{"compound": "RhZn8Si7Sb16", "space_group": "I-4, #82", "method": "PBEsol", "net magnetic moment μ [μB/atom]": 0.0}
{"compound": "Ag2BeGeSe4(103) surface", "space_group": "I-42m, #121", "method": "r2SCAN+rVV10", "surface energy σ [J/m^2]": 0.5}
{"compound": "Er5Si3", "space_group": "P63/mcm, #193", "method": "r2SCAN", "remark": "4f moments left out", "net magnetic moment μ [μB/atom]": 0.0}
{"compound": "rock-salt ZrN", "space_group": "Fm-3m", "system": "no spin", "method": "r2SCAN+rVV10", "atomic volume [Å^3/atom]": 12, "expt.": "ZrN (Fm-3m): volume = 11.99 Å³/atom (diffraction)"}
{"compound": "Sc4Bi3Te(100) surface", "space_group": "Pm-3m, #221", "method": "r2SCAN", "surface energy σ [J/m^2]": 0.5}
{"compound": "HoGa31O48(1-11) surface", "space_group": "P1, #1", "method": "r2SCAN", "surface energy σ [J/m^2]": 1.4}
{"compound": "Ti2FeSi2", "space_group": "C2/m, #12", "method": "r2SCAN", "atomic volume [Å^3/atom]": 14}
{"compound": "ZrAuGa2", "space_group": "P4/mmm, #123", "method": "r2SCAN+rVV10", "atomic volume [Å^3/atom]": 17}
{"compound": "ordered SnTe0.75Se0.25", "space_group": "P2/c, #13", "method": "HSE06", "computed energy band gap [eV]": 0.0}
{"compound": "ordered Hf0.5Zr0.5", "space_group": "P4/mmm, #123", "method": "r2SCAN", "formation energy from the elements [eV per atom]": 0.1}
{"compound": "Cu2Al2Se3S", "space_group": "C2", "method": "HSE06", "computed minimum direct band gap [eV]": 2.47, "computed energy gap including spin-orbit interaction [eV]": 2.44}
{"compound": "Sc4SnS2", "space_group": "Cmcm, #63", "method": "r2SCAN+rVV10", "shear modulus [GPa]": 46, "Young's modulus E [GPa]": 119}
{"compound": "Ba2CaP2", "space_group": "P21/c, #14", "method": "r2SCAN+rVV10", "static relative permittivity ε_r screening a point charge": 16.8}
{"compound": "FeZn(001) surface", "space_group": "P4/nmm, #129", "system": "slab: large", "method": "r2SCAN", "ΔE_O* (r2SCAN) [eV]": 0.01}
{"compound": "LaPtGa", "space_group": "Pnma, #62", "method": "r2SCAN", "formation energy from the elements [eV per atom]": -1.1}
{"compound": "α-strontium metagermanate", "system": "Cu_i center", "method": "r2SCAN, against HSE06's band edges", "donor transition level below the conduction band minimum [eV]": 0.88, "deepest defect transition level, from the nearer of the VBM and CBM [eV]": 1.73, "energy of the defect's acceptor level (E_VBM = 0) [eV]": 4.40}
{"compound": "ScHf3Si4", "space_group": "Pm, #6", "method": "r2SCAN", "formation energy from the elements [eV per atom]": -0.9}
{"compound": "CaMn(C3H2O4)2·4H2O(10-1) surface", "space_group": "C2/c, #15", "method": "r2SCAN+U+rVV10", "ionisation energy [eV]": 5.3}
{"compound": "ZnSiBi2", "space_group": "I-42d, #122", "method": "r2SCAN", "incompressibility [GPa]": 46}
{"compound": "BaAu3In3", "space_group": "Pmmn, #59", "method": "r2SCAN+rVV10", "crystal density [g/cc]": 10.72, "energy above the convex hull of competing phases [meV atom⁻¹]": -30, "crystal binding energy relative to isolated atoms [eV per atom]": 3.66, "total DOS at the Fermi energy [per eV per atom]": 0.39}
{"compound": "ErCu4Be(21-31) surface", "space_group": "P-6m2, #187", "method": "r2SCAN", "surface energy σ [J/m^2]": 1.7}
{"compound": "AcIr3Ga2", "space_group": "P6/mmm", "system": "(30-31) surface", "method": "r2SCAN", "surface energy σ [J/m^2]": 1.7}
{"compound": "HfZr2N", "space_group": "Cmc21, #36", "method": "r2SCAN+rVV10", "net magnetic moment μ [μB/atom]": 0.0}
{"compound": "dicalcium stannate(111) surface", "space_group": "Pbam, #55", "method": "the study of adsorption in HSE06 (starting from r2SCAN's structures)", "H adsorption energy (HSE06) [eV]": -0.09}